{"formula": "PtNi₃Al₄", "sg": "P4/mmm", "case": "(110) surface plane, d_slab = 10.2 Å", "xc": "WC", "density of states within about 0.2 eV of the Fermi energy [states/eV per atom]": 0.462}
{"formula": "4H-SiC", "case": "(101̄0) surface plane, film thickness: 5.4 Å, termination: H", "xc": "GGA-PBE", "calculated energy band gap [eV]": 3.16, "experimental value": "bulk SiC (4H, P63mc): band gap = 3.26 eV (below 5 K)"}
{"formula": "ordered Mg₀.₇₅Zn₀.₁₂₅Cd₀.₁₂₅S", "sg": "P1̄", "xc": "MACE-MPA-0 (machine-learned potential)", "B0 [GPa]": 71}
{"formula": "Li2FCl", "sg": "P3m1", "case": "(11-20) surface, 10.7 Å film", "xc": "GGA-PBE", "IP [eV]": 7.31}
{"formula": "Pt₃PdSi₂", "sg": "C222", "case": "neutral Pt vacancy (site 2 of 3), pure-element reservoirs, 24-atom supercell", "xc": "GGA-PBE", "formation energy [eV]": 1.73}
{"formula": "SrCuSb", "sg": "P6₃/mmc", "case": "neutral Sr antisite on the Sb site, pure-element reservoirs, 24-atom supercell", "xc": "GGA-PBEsol", "formation energy [eV]": 4.69}
{"formula": "GaAlNSb", "sg": "P2221", "xc": "r²SCAN", "volume per atom [Å^3/atom]": 18.3}
{"formula": "ordered MoSe₀.₅S₁.₅", "sg": "Cm", "xc": "PBE+D3(BJ)", "average layer spacing d_avg [angstrom]": 6.118}
{"formula": "ordered Ge₀.₂Si₀.₈", "sg": "C2/m", "case": "(001) surface plane, film thickness: 8.3 Å, termination: H", "xc": "PET-OMat-S (machine-learned potential)", "surface energy referenced to the bulk and molecular H₂ [J/m2]": 0.319}
{"formula": "hexagonal CdSe", "case": "(112̄0) surface plane, d_slab = 8.6 Å", "xc": "SevenNet-l3i5 (machine-learned potential)", "surface energy [J/m2]": 0.24}
{"formula": "W₂NbS₄Se₂", "sg": "Cm", "xc": "optB88-vdW", "electronic density of states at the Fermi level N(EF) [states/eV per atom]": 0.367}
{"formula": "ScGeSbTe₄", "sg": "R3m", "case": "Sn substituting for Sb, 1-in-4 replacement", "xc": "r²SCAN", "density of states within about 0.4 eV of the Fermi energy [states/eV per atom]": 0.113}
{"formula": "InTeI", "case": "sheet", "xc": "HSE06@PBE", "IP [eV]": 6.68}
{"formula": "SrHf₃O₆", "sg": "R3m", "xc": "GGA-PBE", "volume per atom [Å^3/atom]": 13.5}
{"formula": "CuAgAl₂Se₄", "sg": "I4̄", "case": "neutral Al vacancy (site 1 of 2), supercell size: 32 atoms", "xc": "GGA-PBEsol", "avg. 1NN radial relaxation around the defect (+ outward, − inward) [angstrom]": -0.181, "largest displacement of a host atom [angstrom]": 0.262}
{"formula": "Si₃CGe₂", "sg": "Cm", "case": "neutral Ge antisite on the C site, supercell size: 30 atoms", "xc": "GGA-PBE", "density of states within about 0.4 eV of the Fermi energy [states/eV per atom]": 0.075}
{"formula": "1T-PtSe2", "sg": "P-3m1", "case": "neutral Se interstitial, under +1.6% of biaxial strain in the (0001) plane, 27-atom cell, Pt-rich", "xc": "PBE+D3(BJ)", "remark": "doubtful", "formation energy [eV]": 3.41}
{"formula": "Re₃Te₂Se₂Br", "sg": "P1̄", "case": "freestanding sheet, 1-layer", "xc": "PET-OMat-S+D3(BJ) (machine-learned potential)", "cleavage energy [J/m2]": 0.37}
{"formula": "wurtzite AlP", "case": "(101̄0) surface plane, d_slab = 6.7 Å", "xc": "PBE+D3", "remark": "doubtful: it includes the strain energy of another functional's geometry", "surface energy [J/m2]": 0.98}
{"formula": "ordered Zr₀.₅Ti₀.₅Se₂", "case": "freestanding sheet", "xc": "GGA-PBE", "remark": "doubtful: the average over energy may be far from the value at the Fermi level itself, and can even change the other way", "density of states within about 0.4 eV of the Fermi energy [states/eV per atom]": 0.192}
{"formula": "Mo3WGe4Si4", "sg": "I4mm", "xc": "GGA-PBE", "remark": "doubtful: it includes the strain energy of another functional's geometry", "formation energy from the elements [eV/atom]": -0.17}
{"formula": "ordered Cd₀.₅Zn₀.₅Se", "sg": "P4̄m2", "case": "Al substituting for Zn, 1-in-8 replacement", "xc": "LDA", "remark": "doubtful: it includes the strain energy of another functional's geometry", "energy of substitution [eV]": 0.45}
{"formula": "Si4Ge2CSn", "sg": "Cm", "xc": "GFN1-xTB (tight binding)", "ΔH_mix relative to Si₄Ge₃Sn (P3m1) and Si₄C₃Sn (P3m1) [meV/atom]": 86.47}
{"formula": "NaBi", "sg": "P4/mmm", "xc": "AM05", "formation energy from the elements [eV/atom]": -0.32, "experimental value": "formation enthalpy = -63.5 kJ/mol, or -0.329 eV/atom (powder)"}
{"formula": "ordered Sc₂Se₀.₅Te₂S₀.₅", "case": "freestanding sheet", "xc": "GGA-PBE", "conduction band minimum below the vacuum level [eV]": 4.80}
{"formula": "AsN", "sg": "Cmc2₁", "case": "freestanding sheet, 1-layer", "xc": "rev-vdW-DF2", "IP [eV]": 5.29}
{"formula": "Ga₃P₂Sb", "sg": "P3m1", "case": "(112̄0) surface plane, d_slab = 7.9 Å", "xc": "LDA", "IP [eV]": 5.12}
{"formula": "rock-salt KF", "case": "(001) surface plane, d_slab = 16.3 Å", "xc": "r²SCAN", "conduction band minimum below the vacuum level [eV]": 0.34}
{"formula": "WC-type TaN", "case": "(112̄0) surface plane, d_slab = 4.4 Å", "xc": "PET-OMat-S (machine-learned potential)", "surface energy [J/m2]": 2.60}
{"formula": "ordered InAs₀.₆Sb₀.₄", "sg": "I4̄m2", "xc": "GGA-PBEsol", "volume per atom [Å^3/atom]": 30.7}
{"formula": "In", "sg": "P6₃/mmc", "case": "(101̄0) surface plane, d_slab = 14.5 Å", "xc": "SCAN", "remark": "doubtful: it includes the strain energy of another functional's geometry", "surface energy [J/m2]": 0.27, "experimental value": "In (I4/mmm): mean surface energy = 0.63 J/m² (generally measured just below melting point)"}
{"formula": "MnNbO4", "sg": "I-4m2", "xc": "GGA-PBE", "volume per atom [Å^3/atom]": 12.4}